Computed values

| Crystal | Symmetry | Case | Method | Remark | Result | measured |
|---|---|---|---|---|---|---|
| V$_{2}$CdZnCu$_{2}$O$_{8}$ | C2/m | (001) plane strained biaxially by +1.5% | DFT (PBEsol) | - | atomic volume 12 Å^3/atom | - |
| indium gallium aluminum oxide (InGa$_{2}$AlO$_{6}$) | R-3 | (0001) plane strained biaxially by -0.75% | DFT (PBEsol) | - | lowest ω$_{opt}$(Γ) (< 0 if imaginary) 112.0 1/cm; mean electronic dielectric constant ε$_{∞}$ 4.043; isotropically averaged refractive index n(λ → ∞) 2.011; optical birefringence (extraordinary minus ordinary) -0.165 | - |
| Ac3H3I2ClBr3 | Cm | - | HSE06+D3(BJ) | - | theoretical band gap 4.9 eV | - |
| Ta-Fe-Mo-Ni compound Ta$_{2}$Fe$_{2}$MoNi | C2/m | - | PBEsol+DMFT | - | highest long-lived on-site d-electron moment in the paramagnetic (PM) phase 0.541 μ_B; max. d-shell μ$_{inst}$ 1.881 μ_B; mass enhancement m*/m 1.463 | - |
| gamma-GaSe | R3m | +2% uniaxial strain along [1-100], other dimensions held | HSE06+D3 | - | average nearest-neighbour interatomic distance 2.458 Å; shortest Ga–X distance (X in the first shell) 2.452 Å; distance from Ga to its farthest first-shell neighbor 2.479 Å | - |
| CaRuNiGa2 | I-4m2 | - | SevenNet-l3i5 (machine-learned potential) | - | enthalpy of formation -0.4 eV per atom | - |
| SrNa$_{2}$AsF | P4/mmm | - | r2SCAN meta-GGA | doubtful: two programs disagree under PBEsol | directionally averaged hole effective mass (harmonic mean) 0.364 mₑ | - |
| strontium sulfide (SrS$_{2}$) | I4/mcm | - | DFT-LDA | - | atomic volume 22 Å^3/atom | - |
| MgCdGe2P3As | P1 | +1.5% uniaxial strain along [010] | r2SCAN meta-GGA | - | static dielectric constant 12 | - |
| zinc indium tin antimonide (ZnIn$_{2}$SnSb$_{4}$) | I-42m | - | PET-OMat-S (machine-learned potential) | - | second-order elastic constant C$_{44}$ 25.05 GPa; ν$_{VRH}$ 0.295; aggregate compressional wave velocity V$_{P}$ 3.347 km/s; transverse wave speed c$_{T}$ in a polycrystalline solid 1.803 km/s; Debye temperature Θ$_{D}$ from the average sound velocity 183.8 K | - |
| Mg-Ti-Rh-Tl compound MgTiRhTl | F-43m | - | DFT-LDA | - | theoretical lowest direct band-gap energy E$_{dir}$ 1.099 eV | - |
| AlGa$_{3}$BSb$_{5}$ | Imm2 | - | r2SCAN meta-GGA | - | crystallographic density D$_{x}$ 5.328 g/cm3; average nearest-neighbour interatomic distance 2.568 Å; lattice parameter a 4.202 Å; lattice parameter b 4.212 Å; lattice parameter c 30.14 Å; Sb-site bond length averaged over the 4 nearest neighbours 2.590 Å | - |
| yttrium indium nitride (YInN$_{2}$) | I4$_{1}$/amd | at the lattice parameters of ScInN$_{2}$ | TASK | - | theoretical band gap 2.7 eV | - |
| ZnSnSb2 | I-42d | - | HSE06 hybrid DFT | - | theoretical band gap 0.5 eV | band gap 0.4 eV |
| In2Al2N3As | Cmm2 | at 4.5 GPa | r2SCAN meta-GGA | - | atomic volume 15 Å^3/atom | - |
| Rh-Co compound Rh$_{3}$Co$_{2}$ | I4/mmm | - | r2SCAN meta-GGA | - | DOS within ~0.4 eV of E$_{F}$ 1.062 states/eV per atom; spin polarisation near the Fermi level -30.16 %; max. atomic spin moment m$_{s}$ 2.244 μ_B | - |